First-principles data

Within DFT (PBEsol), cubic LiZnP (space group F-43m, #216) is found to have a Poisson's ratio (Voigt–Reuss–Hill average) of 0.190, a longitudinal wave velocity of the polycrystalline aggregate of 6.210 km s⁻¹, an aggregate shear-wave velocity VS of 3.841 km s⁻¹ and a Debye temperature (elastic) of 510.0 K. ZnTe was studied in GW (G0W0 from r2SCAN), where its calculated energy band gap equals 2.44 eV. As measured, ZnTe (F-43m) has a band gap of 2.26 eV. Within DFT (PBEsol), orthorhombic Zr4Nb4Sn3Ge (space group Amm2, #38) is found to have a near-Fermi-level density of states (DOS, window half-width ≈ 0.4 eV) of 0.590 states/eV per atom and a maximum phonon frequency at Γ (simulation cell) of 261.9 cm-1. Within DFT (PBEsol), Cu2CdSnSe3Te (space group Cm) (-0.5% biaxial strain in the (010) plane) is found to have a strain-induced change in total energy of 0.389 meV atom⁻¹ and an average in-plane stress (tensile positive) of -0.484 GPa.